DFT results

Al3As2Sb in No. 156 by r²SCAN -> theoretical direct gap E_g,dir 1.212 eV
ordered GaP0.25As0.75 in No. 156, at 3 GPa by HSE06@PBE -> theoretical direct gap E_g,dir 1.429 eV; vs observed: GaP0.25As0.75 (alloy, F-43m): band gap 1.72 eV (film, photoluminescence)
WPCl, freestanding sheet, +2% biaxial strain in its plane by rSCAN -> theoretical direct gap E_g,dir 0.779 eV
ZnSiN2 in No. 156, +1% uniaxial strain along [0001] by DFT-LDA -> theoretical direct gap E_g,dir 1.076 eV
CsNiCl3-type CsCdBr3 by GLLB-SC -> theoretical direct gap E_g,dir 5.036 eV; vs observed: optical gap 4.1 eV (experimental value quoted from earlier work)
ZrSi2O6 in No. 5 by r2SCANh -> theoretical direct gap E_g,dir 6.921 eV
ordered AlP0.5As0.5 in No. 160, -2.4% biaxial strain in the (0001) plane by GGA-PBE -> theoretical direct gap E_g,dir 2.140 eV
CsTlTiF6 in No. 156, -3% uniaxial strain along [11-20], other dimensions held by GGA-PBEsol -> theoretical direct gap E_g,dir 4.135 eV
BO2N, freestanding sheet, -0.5% uniaxial strain in its plane, at right angles to a shortest lattice vector by PBE0@PBE -> theoretical direct gap E_g,dir 3.166 eV
ordered Sn0.5Si0.5O2 in No. 65 by HSE06@PBE -> theoretical direct gap E_g,dir 3.663 eV
PbSb2Te4 in No. 166 by r2SCAN+rVV10 -> theoretical direct gap E_g,dir 0.478 eV
ZrSe2, freestanding sheet by GGA-PBE -> theoretical direct gap E_g,dir 1.126 eV
Cu2O in No. 224 by PBE+D3(BJ) -> theoretical direct gap E_g,dir 0.433 eV; vs observed: band gap 2.1 eV (298 K)
ordered Cd0.5Zn0.5Se0.5Te0.5 in No. 160, +1.6% biaxial strain in the (0001) plane by HSE06@PBE -> theoretical direct gap E_g,dir 1.348 eV
YScO3 in No. 221 by GGA-PBEsol -> theoretical direct gap E_g,dir 2.354 eV
high quartz (SiO2), +3% biaxial strain in the (11-20) plane by HSE -> theoretical direct gap E_g,dir 7.460 eV; vs observed: unstrained SiO2 (P42/mnm): optical gap 8.75 eV (single crystal, 290 K, optical absorption threshold)
wurtzite ZnSe, +1% biaxial strain in the (0001) plane by HSE06@PBE -> theoretical direct gap E_g,dir 2.119 eV; vs observed: unstrained ZnSe (wurtzite, P63mc): band gap 2.8 eV (0 K, direct)
PbAl2S4 in Cccm by HSE06@PBE -> theoretical direct gap E_g,dir 3.518 eV
GaAlO3 in R3m by GW (G0W0 from PBEsol) -> theoretical direct gap E_g,dir 3.899 eV; vs observed: GaAlO3 (alloy, R-3c): band gap 6.45 eV (film, XPS energy-loss onset)
BaCaZrTiO6 in F-43m, on the lattice of SrCaZrTiO6 by HSE -> theoretical direct gap E_g,dir 3.979 eV
TiSiC2 in No. 186, on the lattice of NbSiC2 by GGA-PBEsol -> theoretical direct gap E_g,dir 0.652 eV
KAlMo2O8 in No. 164, +1.2% biaxial strain in the (0001) plane by DFT-LDA -> theoretical direct gap E_g,dir 3.792 eV
CdI2-type HfS2, +2.25% shear strain between [1-100] and [0001] by DFT-LDA -> theoretical direct gap E_g,dir 1.544 eV
ordered Si0.5Ge0.5 in No. 6, +1% biaxial strain in the (001) plane by HSE06@PBE -> theoretical direct gap E_g,dir 0.816 eV